{"formula": "orthorhombic Cu2HgSnS2Se2", "sg": "Fmm2", "xc": "MACE-MPA-0 (machine-learned potential)", "bulk modulus [GPa]": 54}
{"formula": "hexagonal LiLa2C3O9F", "sg": "P-6m2", "xc": "r²SCAN", "remark": "doubtful: two programs disagree under PBEsol", "electron effective mass [m_e]": 1.80}
{"formula": "hexagonal Pd3Al", "sg": "P6_3/mmc", "xc": "AM05", "density of states within about 0.2 eV of the Fermi level [states/eV per atom]": 0.769}
{"formula": "monoclinic BaCaPd", "sg": "P2_1/m", "xc": "PET-OMat-S (machine-learned potential)", "shear modulus (Hill average) [GPa]": 9.39, "Young's modulus (Hill average) [GPa]": 24.20, "Poisson's ratio (Hill average)": 0.289, "longitudinal speed of sound in a polycrystal [km/s]": 2.775, "transverse speed of sound in a polycrystal [km/s]": 1.512, "elastic Debye temperature [K]": 149.0}
{"formula": "tetragonal Cu2ZnSnS4", "sg": "I-42m", "case": "+2.25% [100] uniaxial strain, lateral dimensions fixed", "xc": "r2SCAN+D3(BJ)-ATM", "energy relative to the unstrained cell [meV/atom]": 3.200, "uniaxial stress, positive in tension [GPa]": 2.304}
{"formula": "monoclinic Pb2MgSnSe4", "sg": "P2/m", "case": "+2.25% strain applied along the [010] axis", "xc": "r²SCAN", "lattice constant a [Å]": 7.270, "lattice constant b [Å]": 4.311, "lattice constant c [Å]": 7.318, "density [g/cm³]": 6.714, "mean distance to the nearest neighbour [Å]": 2.918, "shortest distance from Se to its first shell of neighbours [Å]": 2.818}
{"formula": "orthorhombic Na2PtSe2", "sg": "Cmc2_1", "xc": "HSE", "calculated smallest direct gap [eV]": 2.432}
{"formula": "tetragonal Ru2Ga3", "sg": "I4/mmm", "case": "+0.75% strain applied along the [100] axis", "xc": "r²SCAN", "lattice constant c [Å]": 14.21, "density [g/cm³]": 9.885, "mean distance to the nearest neighbour [Å]": 2.579, "shortest distance from Ru to its first shell of neighbours [Å]": 2.558, "longest distance from Ru to its first shell of neighbours [Å]": 3.134, "mean transverse strain [%]": -0.230}
{"formula": "tetragonal Pd2Au2Zn", "sg": "I4/mmm", "xc": "optB88-vdW", "volume [Å³/atom]": 16.0}
{"formula": "tetragonal SrPbSe2", "sg": "P4/mmm", "xc": "rSCAN", "electron effective mass [m_e]": 0.16}
{"formula": "orthorhombic FeAl", "sg": "Imma", "case": "+3% equibiaxial strain in (001)", "xc": "r²SCAN", "calculated band gap [eV]": 0.00, "expt.": "unstrained FeAl (Pm-3m): band gap = 0 eV (metallic, no gap)"}
{"formula": "monoclinic BaGeAs2O8", "sg": "C2/m", "case": "-2% equibiaxial strain in (001)", "xc": "r²SCAN", "remark": "doubtful: two programs disagree under PBEsol", "mean distance to the nearest neighbour [Å]": 1.781}
{"formula": "trigonal Y6O", "sg": "P-31m", "xc": "GGA-PBEsol", "lowest optical phonon at the zone centre (negative if imaginary) [cm⁻¹]": 99.05, "resistivity from phonons at 300 K (in the basal plane) [μΩ cm]": 94.04, "resistivity from phonons at 300 K (along c) [μΩ cm]": 46.44, "electron-phonon coupling constant λ": 0.598, "electrons' mean free path at 300 K [nm]": 2.011}
{"formula": "rhombohedral RbLi2SbBr6", "sg": "R-3", "xc": "SCAN+rVV10", "formation energy [eV/atom]": -1.52}
{"formula": "orthorhombic Ag3Au5", "sg": "Amm2", "xc": "GGA-PBEsol", "longitudinal speed of sound in a polycrystal [km/s]": 3.541, "transverse speed of sound in a polycrystal [km/s]": 1.544, "elastic Debye temperature [K]": 202.5}
{"formula": "Al5NPAs3", "sg": "Cm", "xc": "GFN1-xTB (tight binding)", "transverse speed of sound in a polycrystal [km/s]": 3.051, "elastic Debye temperature [K]": 378.9}
{"formula": "rhombohedral ZnMn2SnO6", "sg": "R3", "xc": "mBEEF", "magnetic moment [μB/atom]": 0.80}
{"formula": "Li2Ca4PNSe2", "sg": "I4/mmm", "xc": "GGA-PBEsol", "remark": "doubtful", "mean electronic relative permittivity": 7.111, "long-wavelength refractive index (mean over directions)": 2.667}
{"formula": "hexagonal TiCoGe", "sg": "P-6m2", "xc": "HSEsol", "calculated band gap [eV]": 0.00}
{"formula": "trigonal BaSr2As2", "sg": "P-3m1", "xc": "r²SCAN", "remark": "without LO-TO splitting", "highest zone-center phonon [cm-1]": 158}
{"formula": "orthorhombic Mo5Ru3", "sg": "Cmmm", "xc": "optB88-vdW", "formation energy [eV/atom]": 0.17}
{"formula": "tetragonal LaY2Sn", "sg": "P4/mmm", "xc": "GGA-PBEsol", "lowest optical phonon at the zone centre (negative if imaginary) [cm⁻¹]": 79.27}
{"formula": "monoclinic Ga5N4Sb", "sg": "Cm", "xc": "r²SCAN", "remark": "without LO-TO splitting", "highest zone-center phonon [cm-1]": 609}
{"formula": "Mn2FeAl", "sg": "P4/mmm", "xc": "MACE-MPA-0 (machine-learned potential)", "remark": "doubtful: it relaxed to a cell whose proportions differ from the given one's by over 8%; without LO-TO splitting", "highest zone-center phonon [cm-1]": 323}